PBEsol predicts that fcc platinum ([110], [001] shear strain component = +2.4%) has a λ of 0.548 and an electron MFP at 300 K of 5.931 nm. Experiment gives unstrained Pt (Fm-3m) an electron–phonon coupling constant of 0.6 (empirical, from tunnelling, Tc and specific heat).

PET-MAD-S 1.6 (machine-learned potential) gives Na3As-type sodium phosphide a V/N of 23 Å^3/atom. As measured, it has a volume of 23.32 Å³/atom (165 K, diffraction).

PBEsol gives hexagonal close-packed sodium a V/N of 36 Å^3/atom. Experimentally, it has a volume of 37.81 Å³/atom (5 K, diffraction).

PET-OMAD-S (machine-learned potential) predicts that rock-salt yttrium arsenide in Fm-3m has a polycrystalline longitudinal sound velocity of 5.142 km s⁻¹, a transverse wave speed c_T in a polycrystalline solid of 2.944 km s⁻¹ and a Debye temperature from elastic wave velocities of 338.8 K.

PBEsol gives B3 beryllium sulfide (-3% axial strain in the [111] direction) a polycrystalline longitudinal sound velocity of 8.903 km s⁻¹, a transverse wave speed c_T in a polycrystalline solid of 5.247 km s⁻¹ and a Debye temperature from elastic wave velocities of 720.4 K.

PBE+D3(BJ) gives zinc-blende boron phosphide a calculated electronic band gap of 1.2 eV. As measured, it has a band gap of 2.1 eV (indirect).

PET-OMAD-S (machine-learned potential) predicts that HgZnS2 in P3m1 (remark: without LO-TO splitting) has a highest optical phonon frequency at Γ of 324 cm-1.

PBEsol predicts that rock-salt yttrium monosulfide (biaxially strained by -1.6% in the (001) plane) has an electron-phonon resistivity at 300 K of 17 μΩ-cm.

HSEsol predicts that defect chalcopyrite cadmium thiogallate has a calculated electronic band gap of 3.3 eV. When it is measured, the band gap is 3.44 eV (defect chalcopyrite, 298 K).

MS2 predicts that B2 CoAl in Pm-3m has a V/N of 11 Å^3/atom.

PBE gives rock-salt CaSe in Fm-3m (+2.25% uniaxial strain along [001]) a calculated minimum vertical band gap of 2.956 eV. In experiments on unstrained CaSe (NaCl type, Fm-3m), the smallest direct gap is 4.9 eV (single crystal, 2 K, direct gap at X point).

LDA gives TaWCu2 in Fm-3m (remark: doubtful: it includes the strain energy of another functional's geometry) a ΔE_f of 0.4 eV atom⁻¹.

PBE gives IrCu in P-6m2 a V/N of 14 Å^3/atom.

Tersoff (force field) predicts that zinc oxide in F-43m (+1% axial strain in the [001] direction) has an E(ε) − E(0) of 0.419 meV atom⁻¹ and a stress along the uniaxial loading direction (positive for tension) of 1.198 GPa.

r2SCAN predicts that LaPt5 in P6/mmm has a V/N of 19 Å^3/atom. In the lab, it shows a volume of 18.42 Å³/atom (diffraction).

LDA predicts that delafossite copper gallium oxide in R-3m (+3.6% strain along the [0001] axis, no transverse cell relaxation) has a calculated minimum vertical band gap of 1.418 eV. In experiments on unstrained CuGaO2 (Pna21), the band gap is 1.47 eV (powder, diffuse reflectance absorption edge).